DFT results

Sr$_2$BiSbO$_6$ [R-3], at 4 GPa by PBEsol -> cell volume per atom 14 A^3/atom
MgScRh [I4mm] by optPBE-vdW -> lowest zone-centre optic mode frequency (negative when imaginary) 169.0 1/cm
ZnCuTeF [P4/nmm] by PET-MAD-S 1.6 (machine-learned potential) -> cell volume per atom 16 A^3/atom
La2Pd2PBiO2 [P4mm], at 2.5 GPa by HSE12s -> calculated band-gap energy 0.0 eV
HfSe [P-6m2] by r2SCAN -> density of states N(E) averaged over approximately E$_F$ ± 0.2 eV 0.072 states/eV per atom
Ba$_2$ScO$_4$ [I4/mmm] by SevenNet-0 (machine-learned potential) (remark: without LO-TO splitting) -> highest optical phonon frequency at Γ 430 1/cm
AuCN (gold cyanide) [R3m] by LDA (remark: doubtful: it relaxed to a cell whose proportions differ from the given one's by over 8%) -> calculated smallest direct gap 2.271 eV
wurtzite cadmium selenide by DD-RSH-CAM -> calculated smallest direct gap 1.709 eV [lab value: band gap = 1.74 eV (α, 298 K)]
PdSb$_2$ (palladium diantimonide) [Pnnm] by PBEsol (remark: without LO-TO splitting) -> highest optical phonon frequency at Γ 207 1/cm
CsBeAs [P6$_3$/mmc] by PET-MAD-S 1.6 (machine-learned potential) -> lowest zone-centre optic mode frequency (negative when imaginary) 43.75 1/cm
S [Cmcm], at 2 GPa by SCAN+rVV10 -> calculated band-gap energy 1.1 eV [lab value: S (orthorhombic, Fddd) at ambient pressure: band gap = 2.6 eV]
ScHfMo4 [F-43m] by r2SCAN -> lattice parameter a 7.554 angstrom, density 9.356 g/cm³, average distance from each atom to its closest neighbor 2.822 angstrom
La$_4$P$_3$Se [I4/mmm], on the lattice of Y4P3Se by r2SCAN -> electrical resistivity at 300 K 19 μΩ·cm
Ga$_7$NP$_3$As$_3$ [R3m] by PET-OMat-S (machine-learned potential) -> single-crystal elastic constant C44 37.56 GPa, ν$_{VRH}$ 0.263, Vickers hardness H$_V$ from an empirical formula 6.004 GPa, polycrystalline longitudinal elastic wave velocity v$_l$ 5.141 km/s, isotropic aggregate V$_S$ 2.914 km/s, Debye temperature from elastic constants 351.0 K
Sr$_3$VPO$_8$ [R3m], at 2.5 GPa by HSE06 -> cell volume per atom 13 A^3/atom
ZnGePAs [R3m], at 4 GPa by HISS (remark: doubtful) -> calculated band-gap energy 0.3 eV
W$_2$TiSi$_2$C$_5$ [R3m], +3% uniaxial strain along [0001] by PBEsol -> calculated band-gap energy 0.0 eV
RbCsSc$_2$Te$_4$ [P-6m2] by mTASK -> CBM effective mass 0.78 m_0
Ba3Lu4O9 [R32] by PBEsol -> cell volume per atom 16 A^3/atom [lab value: Ba3Lu4O9 (R3): volume = 16.24 Å³/atom (diffraction)]
HgMg$_3$Te$_4$ [Amm2], +2% uniaxial strain along [001] by r2SCAN -> lowest zone-centre optic mode frequency (negative when imaginary) 23.55 1/cm
LaRh$_2$NiB [P4/mmm] by TM -> cell volume per atom 15 A^3/atom
TaNbSb$_2$O$_{10}$ [Amm2] by HISS -> isotropic aggregate V$_S$ 2.740 km/s, Debye temperature from elastic constants 358.4 K
PbZn$_4$SeTe$_4$ [R3m] by r2SCAN -> CBM effective mass 0.73 m_0
Au6Sn2BiSb3 [Amm2] by PBEsol -> cell volume per atom 23 A^3/atom